tetragonal Nb4CuAl intermetallic in I422; PBEsol; volume 16 Å³/atom
Ba3SrO4 in Pm-3m; r2SCAN; volume 20 Å³/atom
tetragonal Ti4IrAu intermetallic in P4/mmm; r2SCAN; volume 16 Å³/atom
cubic PtIn2 intermetallic in Fm-3m, -2.4% biaxial strain parallel to (111); BLYP; volume 24 Å³/atom [expt.: unstrained PtIn2 (Fm-3m): volume = 21.48 Å³/atom (diffraction)]
Al2PAs in Pmc21, at 2 GPa; r2SCAN; volume 21 Å³/atom
SnSe2O6 in P21/c; SCAN+rVV10; volume 15 Å³/atom
BaAg2SiSe4 in I222; PET-OMat-S (machine-learned potential); volume 27 Å³/atom
tetragonal magnesium cadmium tin phosphide MgCdSn2P4 in I-4; optB88-vdW; volume 26 Å³/atom
FeAsTe in P21/c; MACE-MPA-0 (machine-learned potential); volume 18 Å³/atom
roquesite (copper indium sulfide); LDA; volume 20 Å³/atom [expt.: volume = 21.20 Å³/atom (diffraction)]
rhombohedral AgSiAs in R3m; r2SCAN; volume 23 Å³/atom
orthorhombic niobium zirconium carbide Nb2ZrC3 in Immm; r2SCAN; volume 12 Å³/atom
rhombohedral hafnium tantalum nitride Hf2TaN2 in R-3m; r2SCAN+rVV10; volume 13 Å³/atom
LaAuGa2Al4 in P4/mmm; r2SCAN; volume 19 Å³/atom
tetragonal In4LaCd intermetallic in P4/mmm; PET-OMAD-S (machine-learned potential); volume 26 Å³/atom
orthorhombic Sc3Sb2S in Immm; PBEsol; volume 22 Å³/atom
Sr2LuWO6 in C2/m; r2SCAN; volume 14 Å³/atom
ZnO in F-43m, -1.6% uniaxial strain along [110]; Tersoff (force field); volume 12 Å³/atom [expt.: unstrained ZnO (P63mc): volume = 11.90 Å³/atom (293 K, diffraction)]
tetragonal indium aluminum arsenide In4AlAs5 in I-4; PBEsol; volume 27 Å³/atom
monoclinic lead germanide PbGe2 in Cm; PBEsol; volume 28 Å³/atom
SbSeBr in P63mc; r2SCAN+D3(BJ); volume 30 Å³/atom
tetragonal CaCu2Sn intermetallic in P4/mmm; HSE06; volume 20 Å³/atom
orthorhombic barium strontium nickel silicide BaSrNi2Si2 in Imma; PBEsol; volume 24 Å³/atom
LaCuZn2Al in Imm2; r2SCAN+D3(BJ); volume 19 Å³/atom
KCu3O2 in P-3m1; AM05; volume 18 Å³/atom
tetragonal cesium niobate in P4mm; vdW-DF-cx; volume 18 Å³/atom [expt.: CsNbO3 (P21/c): volume = 18.67 Å³/atom (diffraction)]
hydrogen bromide phase III in Cmc2_1, at 1 GPa; HSE06+D3; volume 21 Å³/atom [expt.: HBr (Cmc21) at ambient pressure: volume = 23.36 Å³/atom (diffraction)]
hexagonal magnesium cobalt phosphide MgCo6P4 in P-6m2; PET-OMat-S (machine-learned potential); volume 11 Å³/atom [expt.: volume = 11.62 Å³/atom (diffraction)]
monoclinic rubidium potassium zinc selenide RbK3Zn2Se4 in Cm; PBEsol; volume 29 Å³/atom
pyrochlore lutetium hafnate in Fd-3m; r2SCAN+D3(BJ)-ATM; volume 13 Å³/atom
tetragonal RhPt2Sn intermetallic in P4/mmm, +2.4% [110] uniaxial strain; HSE06; volume 16 Å³/atom
triclinic Pb4S3O5 in P1; r2SCAN; volume 18 Å³/atom